First-principles data

When Ti4PtLi (P4/mmm) is calculated with r²SCAN+SOC, the volume per atom is 16.7 Å³ per atom.
When LaAlGe (P-6m2) is calculated with DFT (LDA), the volume per atom is 22.3 Å³ per atom. In the lab, LaAlGe (I41md) shows a volume of 23.23 Å³/atom (diffraction).
We ran DFT-r2SCAN on Ba₃Lu₄O₉ (R3) ((10-10) biaxial strain, ε = -1.2%) and found that its volume per atom is 15.9 Å³ per atom. Experimentally, unstrained Ba3Lu4O9 (R3) has a volume of 16.24 Å³/atom (diffraction).
When Ba₂AuAl₂ (R-3m) is calculated with DFT-PBEsol, the volume per atom is 33.7 Å³ per atom.
We ran HSE06+D3 on ZrS₃ (P2₁/m) (uniaxially strained by -1% along [100]) and found that its volume per atom is 20.9 Å³ per atom.
We ran DFT (LDA) on Y2ScInN4 (Pmmm) and found that its volume per atom is 13.0 Å³ per atom.
We ran DFT-PBEsol on La₃FeBi (R3m) and found that its volume per atom is 28.0 Å³ per atom.
We ran DFT-r2SCAN on MgSO₄ (Pmn2₁) and found that its volume per atom is 10.6 Å³ per atom. In the lab, MgSO4 (Pnma) shows a volume of 11.35 Å³/atom (293 K, diffraction).
We ran DFT-r2SCAN on RbKCl2 (R-3m) and found that its volume per atom is 33.5 Å³ per atom.
We ran BEEF-vdW on ScPtPdIn (F-43m) and found that its volume per atom is 18.2 Å³ per atom.
When face-centered cubic Ag is calculated with r²SCAN+rVV10, the volume per atom is 16.9 Å³ per atom. Experimentally, it has a volume of 17.06 Å³/atom (diffraction).
We ran MS1 on Sr3N2 (R-3c) and found that its volume per atom is 22.9 Å³ per atom.